We ran HSE06 on Pt incorporated on the vanadium sublattice (Pt_V) in tetragonal LaO₄V (12.5% Pt substitution) and found that its theoretical widest gap near the Fermi level is 2.063 eV, its theoretical gap between filled and empty levels is 2.063 eV, its net spin moment of the cell is 1 μB and its largest spin moment on one atom is 0.347 μB. When LaO4V (P21/c) is measured, the optical gap is 3.4 eV (roughly, from a Tauc plot that assumes an indirect gap, at room temperature, by diffuse reflectance, on a polycrystal). When B incorporated on the P sublattice (B_P) (next to 2 Sc and 4 Zr) in P₂ScZr (space group P4/mmm, #123) (1/16 substitution) is calculated with HSE06, the density of states within about 0.4 eV of the Fermi level is 0.236 states/eV per atom. When CNa (space group Immm, #71) is calculated with WC, the theoretical smallest direct gap is 3.454 eV. When Hf incorporated on the Bi sublattice (Hf_Bi) (site 1 of 3) in Bi₃InSe₆ (space group Cm, #8) (1/9 substitution) is calculated with r2SCAN+D3(BJ) (remark: doubtful), the net spin moment of the cell is 0.996 μB.